Simulation summary

Task: estimate the GLLB-SC result for Zn<sub>3</sub>HgS<sub>4</sub> (P3m1, No. 156) ((0001) in-plane biaxial strain of +2%, no out-of-plane cell relaxation).
Answer: reciprocal of the direction-averaged inverse hole effective mass 0.501 m_e

Q: What does DFT (r2SCAN) give for LuGaO<sub>3</sub> (Cmcm, No. 63)?
A: The reciprocal of the direction-averaged inverse hole effective mass is 1.167 m_e.

Task: estimate the rVV10 result for C<sub>10</sub>H<sub>6</sub>S<sub>2</sub> (P-1, No. 2).
Answer: reciprocal of the direction-averaged inverse hole effective mass 3.204 m_e

Q: What does DFT-LDA give for Si<sub>4</sub>H<sub>8</sub>N<sub>2</sub>S<sub>2</sub> (C2/c, No. 15) (-2% (100) biaxial strain)?
A: The reciprocal of the direction-averaged inverse hole effective mass is 3.953 m_e.

Q: What does r2SCAN+rVV10 give for orthorhombic ZnMg3CsPAs2 (Pmm2, No. 25) (ε_biax = -0.5% in the (010) plane)?
A: The reciprocal of the direction-averaged inverse hole effective mass is 0.447 m_e and the median optical transition energy E<sub>med</sub> is 4.394 eV.

Q: What does r2SCAN+rVV10 give for PbTiSr<sub>3</sub>O<sub>7</sub> (I4mm, No. 107)?
A: The reciprocal of the direction-averaged inverse hole effective mass is 0.570 m_e.

Q: What does MVS give for SiSe<sub>2</sub> (P6<sub>3</sub>22, No. 182)?
A: The reciprocal of the direction-averaged inverse hole effective mass is 0.775 m_e.

Task: estimate the HSE06+D3 result for C<sub>8</sub>H<sub>6</sub>BrN (P-1, No. 2) (remark: doubtful).
Answer: reciprocal of the direction-averaged inverse hole effective mass 3.669 m_e

Task: estimate the rVV10 result for C<sub>2</sub>H<sub>4</sub>P<sub>4</sub> (Cc, No. 9).
Answer: reciprocal of the direction-averaged inverse hole effective mass 0.905 m_e

Task: estimate the DFT-LDA result for C<sub>14</sub>H<sub>12</sub>N<sub>2</sub>O<sub>4</sub> (P-1, No. 2) (at 6 GPa).
Answer: reciprocal of the direction-averaged inverse hole effective mass 3.291 m_e

Task: estimate the DFT (r2SCAN) result for Ba2LaTaO6 (R-3) (-0.75% uniaxial strain along [1-100]) (remark: doubtful).
Answer: reciprocal of the direction-averaged inverse hole effective mass 1.678 m_e

Q: What does rev-vdW-DF2 give for GaB<sub>3</sub>N<sub>4</sub> (Imm2, No. 44) (at 4 GPa) (remark: doubtful)?
A: The reciprocal of the direction-averaged inverse hole effective mass is 0.750 m_e.

Q: What does r2SCAN+D3(BJ)-ATM give for C<sub>16</sub>H<sub>10</sub>ZnN<sub>4</sub>S<sub>4</sub> (C2, No. 5)?
A: The reciprocal of the direction-averaged inverse hole effective mass is 4.209 m_e.

Task: estimate the DFT-LDA result for cubic CsPbBr3 (Pm-3m).
Answer: reciprocal of the direction-averaged inverse hole effective mass 0.133 m_e
As measured, CsPbBr3 (Pnma) has a hole mass of 0.24 m_e (single crystal, angle-resolved photoelectron spectroscopy).

Q: What does TPSS give for Ba2CaB2O6 (R-3m)?
A: The reciprocal of the direction-averaged inverse hole effective mass is 1.576 m_e.

Q: What does r2SCAN+SOC give for C<sub>10</sub>H<sub>10</sub>Cl<sub>2</sub>N<sub>2</sub>Pd (C2/m, No. 12) (remark: doubtful)?
A: The reciprocal of the direction-averaged inverse hole effective mass is 5.313 m_e.

Task: estimate the r2SCAN+D3(BJ) result for ZrHf<sub>3</sub>S<sub>8</sub> (R-3m, No. 166) (uniaxial [1-100] strain of +3.6%).
Answer: reciprocal of the direction-averaged inverse hole effective mass 0.884 m_e, strain-induced change in total energy 12.21 meV per atom and uniaxial tensile stress (negative in compression) 4.793 GPa

Q: What does DFT (PBEsol) give for Nb<sub>2</sub>Sr<sub>3</sub>O<sub>8</sub> (R-3m, No. 166)?
A: The reciprocal of the direction-averaged inverse hole effective mass is 2.161 m_e.

Task: estimate the AK13 result for InKFr<sub>2</sub>Cl<sub>6</sub> (Fm-3m, No. 225) (remark: doubtful).
Answer: reciprocal of the direction-averaged inverse hole effective mass 4.828 m_e

Q: What does DFT (PBEsol) give for BiInTe (Pnma, No. 62) (remark: doubtful: the gap is so narrow that the bands may be inverted)?
A: The reciprocal of the direction-averaged inverse hole effective mass is 0.340 m_e.

Q: What does SCAN give for Al<sub>2</sub>MgO<sub>4</sub> spinel?
A: The reciprocal of the direction-averaged inverse hole effective mass is 2.687 m_e.

Q: What does rVV10 give for C<sub>20</sub>H<sub>19</sub>NO<sub>4</sub> (P-1, No. 2) ((010) in-plane biaxial strain of -3.6%, no out-of-plane cell relaxation) (remark: doubtful)?
A: The reciprocal of the direction-averaged inverse hole effective mass is 3.442 m_e.

Task: estimate the WC result for Mg5HgS4Se2 (P3m1).
Answer: reciprocal of the direction-averaged inverse hole effective mass 0.446 m_e

Q: What does DFT (PBEsol) give for HfYNO<sub>2</sub> (I2<sub>1</sub>2<sub>1</sub>2<sub>1</sub>, No. 24)?
A: The reciprocal of the direction-averaged inverse hole effective mass is 0.993 m_e.

Q: What does DFT (r2SCAN) give for InLuCl<sub>2</sub>Br<sub>4</sub> (C2, No. 5)?
A: The reciprocal of the direction-averaged inverse hole effective mass is 1.574 m_e.

Q: What does DFT (r2SCAN) give for LuSiNO<sub>2</sub> (Imma, No. 74)?
A: The reciprocal of the direction-averaged inverse hole effective mass is 0.597 m_e and the median optical transition energy E<sub>med</sub> is 9.670 eV.

Task: estimate the DFT (r2SCAN) result for TlSbP<sub>2</sub>S<sub>6</sub> (P2<sub>1</sub>, No. 4) (remark: doubtful).
Answer: reciprocal of the direction-averaged inverse hole effective mass 1.852 m_e

Task: estimate the GLLB-SC result for high quartz (SiO<sub>2</sub>) (uniaxial [0001] strain of -0.8%) (remark: doubtful).
Answer: reciprocal of the direction-averaged inverse hole effective mass 2.428 m_e

Q: What does DFT (PBEsol) give for Al<sub>4</sub>SbAs<sub>3</sub> (Amm2, No. 38)?
A: The reciprocal of the direction-averaged inverse hole effective mass is 0.221 m_e, the Hill-averaged shear modulus G<sub>H</sub> is 35.90 GPa, the Hill-averaged Young's modulus is 91.18 GPa, the Poisson's ratio (Voigt–Reuss–Hill average) is 0.270 and the Vickers hardness predicted by an empirical model is 5.422 GPa.

Q: What does DFT (r2SCAN) give for PtS (P4<sub>2</sub>/m, No. 84) ([100]–[001] shear strain: +2.25%) (remark: doubtful)?
A: The reciprocal of the direction-averaged inverse hole effective mass is 0.701 m_e.

Q: What does DFT (PBEsol) give for ZnSe (P4<sub>2</sub>/mnm, No. 136) (-0.75% (100) biaxial strain)?
A: The reciprocal of the direction-averaged inverse hole effective mass is 0.295 m_e, the strain-induced change in total energy is 0.553 meV per atom and the average in-plane normal stress (+ tensile, − compressive) is -0.387 GPa.
In the lab, unstrained ZnSe (zincblende, F-43m) shows a hole mass of 0.6 m_e (300 K).

Q: What does TASK give for LaClAt<sub>2</sub> (R3m, No. 160)?
A: The reciprocal of the direction-averaged inverse hole effective mass is 0.665 m_e.